{"compound": "C₅H₈N₄O₄", "space_group": "Cc, no. 9", "system": "at 4 GPa", "method": "HSE06+D3(BJ)", "calculated smallest direct gap [eV]": 4.680, "hole mass (harmonic mean over directions) [m_e]": 2.441}
{"compound": "B2 SrO", "system": "at 10 GPa", "method": "PBEsol", "calculated smallest direct gap [eV]": 2.661, "measured": "SrO (phase not stated) at ambient pressure: smallest direct gap 5.79 eV (2 K, at X)"}
{"compound": "Zr₃Ca₄O₁₀", "space_group": "I4/mmm, no. 139", "method": "RS-DDH", "calculated smallest direct gap [eV]": 5.891, "median energy of the optical transitions [eV]": 10.47}
{"compound": "Al₃ScGa₂N₄P₂", "space_group": "Cm, no. 8", "method": "HSE06", "calculated smallest direct gap [eV]": 0.803}
{"compound": "CdCs₂AsH", "space_group": "P2₁/m, no. 11", "method": "HSE12s", "calculated smallest direct gap [eV]": 2.095, "median energy of the optical transitions [eV]": 4.244}
{"compound": "C₃H₁₂AlN", "space_group": "R3m, no. 160", "method": "SCAN+rVV10", "calculated smallest direct gap [eV]": 5.957}
{"compound": "Al₃B₂As₄Sb", "space_group": "Cm, no. 8", "method": "r2SCAN", "calculated smallest direct gap [eV]": 1.163}
{"compound": "C₂₂H₈NiO₆S₁₂", "space_group": "P2₁/c, no. 14", "system": "at 3 GPa", "method": "MGGAC", "calculated smallest direct gap [eV]": 0.620}
{"compound": "XeC₂O₄F₂", "space_group": "C2/m, no. 12", "system": "-1.5% biaxial strain in the (100) plane", "method": "HSE06+D3(BJ)", "calculated smallest direct gap [eV]": 5.544, "mean in-plane stress, positive in tension [GPa]": -0.151}
{"compound": "3R-CuScO₂", "system": "+4.5% biaxial strain in the (0001) plane", "method": "AM05", "calculated smallest direct gap [eV]": 2.300, "measured": "unstrained CuScO2 (3-layer polytype, R-3m): optical gap 3.88 eV (powder, UV-vis absorption spectra)"}
{"compound": "AlHf2NbO8", "space_group": "I-4m2", "method": "PBEsol", "calculated smallest direct gap [eV]": 2.666}
{"compound": "La₂O₃", "space_group": "Pnma, no. 62", "system": "+1% biaxial strain in the (100) plane, other dimensions held", "method": "HSE06", "calculated smallest direct gap [eV]": 4.128, "measured": "La2O3 (C-form, Ia-3): optical gap 5.6 eV (film, onset of strong absorption, UV absorption edge)"}
{"compound": "CaS₂O₅", "space_group": "C2/c, no. 15", "method": "HSE06", "calculated smallest direct gap [eV]": 5.455}
{"compound": "O", "space_group": "C2/m, no. 12", "system": "at 1.5 GPa", "method": "rev-vdW-DF2", "calculated smallest direct gap [eV]": 1.053}
{"compound": "Cd₂Li₂RbCsTe₄", "space_group": "C222, no. 21", "method": "HSE06", "calculated smallest direct gap [eV]": 2.321, "hole mass (harmonic mean over directions) [m_e]": 0.517, "shear modulus (Hill average) [GPa]": 10.15, "Young's modulus (Hill average) [GPa]": 25.69, "Poisson's ratio (Hill average)": 0.266, "longitudinal speed of sound in a polycrystal [km/s]": 2.587}
{"compound": "Al₂Ga₂NAs₃", "space_group": "P-4m2, no. 115", "system": "+0.75% biaxial strain in the (001) plane", "method": "vdW-DF", "calculated smallest direct gap [eV]": 0.672}
{"compound": "Ga₃Al₅P₆Sb₂", "space_group": "Cm, no. 8", "system": "on the lattice of Al5Ga3As6Sb2", "method": "HSE06", "calculated smallest direct gap [eV]": 0.951}
{"compound": "AlN", "method": "HSEsol", "calculated smallest direct gap [eV]": 5.575, "hole mass (harmonic mean over directions) [m_e]": 0.668, "measured": "band gap 5.9 eV (hexagonal, 293 K)"}
{"compound": "FeC₆Ge₂N₆", "space_group": "P-3, no. 147", "system": "at 1 GPa", "method": "DD-RSH-CAM", "remark": "doubtful: the cells may differ in a second way, such as a distortion that only some of them made, so their differences needn't come from the stated change", "calculated smallest direct gap [eV]": 6.439}
{"compound": "C₇H₇NO₃S", "space_group": "P-1, no. 2", "system": "at 2 GPa", "method": "SCAN0", "calculated smallest direct gap [eV]": 3.775}
{"compound": "TaBiBa₂O₆", "space_group": "C2/m, no. 12", "system": "-4.5% uniaxial strain along [010], other dimensions held", "method": "TASK", "calculated smallest direct gap [eV]": 3.119, "measured": "TaBiBa2O6 (R-3): band gap 3.2 eV (film, 40 nm, optical absorption)"}
{"compound": "CdSnCl6", "space_group": "R-3", "system": "on the lattice of CdRhCl6", "method": "HSE06", "calculated smallest direct gap [eV]": 3.537, "median energy of the optical transitions [eV]": 9.807}
{"compound": "Pb₃S₂Te", "space_group": "P-3m1, no. 164", "method": "PBE0", "calculated smallest direct gap [eV]": 1.351}
{"compound": "In₄AsSb₃", "space_group": "I-42m, no. 121", "method": "CAM-B3LYP", "calculated smallest direct gap [eV]": 2.102}
{"compound": "cubic double perovskite ZnUBa₂O₆", "system": "+1.5% biaxial strain in the (001) plane", "method": "r²SCAN+rVV10", "calculated smallest direct gap [eV]": 1.883}
{"compound": "Li2ZnBr2I2", "space_group": "P1", "method": "GLLB-SC", "calculated smallest direct gap [eV]": 5.574}
{"compound": "CuBSSe", "space_group": "Cc, no. 9", "system": "at 12 GPa", "method": "M05-2X", "calculated smallest direct gap [eV]": 4.548}
{"compound": "C3H3N7O3", "space_group": "P-1", "method": "HSE06+D3(BJ)", "calculated smallest direct gap [eV]": 4.333, "hole mass (harmonic mean over directions) [m_e]": 3.713}
{"compound": "Cs2SnF2I4", "space_group": "I4/mmm", "method": "HSE06", "calculated smallest direct gap [eV]": 2.371}
{"compound": "Au₂Cs₄PSb", "space_group": "Amm2, no. 38", "method": "HSE06", "calculated smallest direct gap [eV]": 1.693, "shear modulus (Hill average) [GPa]": 4.25, "Young's modulus (Hill average) [GPa]": 11.67, "Poisson's ratio (Hill average)": 0.372, "longitudinal speed of sound in a polycrystal [km/s]": 1.921, "transverse speed of sound in a polycrystal [km/s]": 0.867}
{"compound": "Hg₃BeS₄", "space_group": "P-43m, no. 215", "method": "HSE06", "calculated smallest direct gap [eV]": 1.501, "hole mass (harmonic mean over directions) [m_e]": 0.866, "shear modulus (Hill average) [GPa]": 25.56, "Young's modulus (Hill average) [GPa]": 68.11, "elastic constant C11 [GPa]": 88.76, "elastic constant C12 [GPa]": 57.01}
{"compound": "MgK₄AsP", "space_group": "R3m, no. 160", "method": "HSE06@PBE", "calculated smallest direct gap [eV]": 1.184}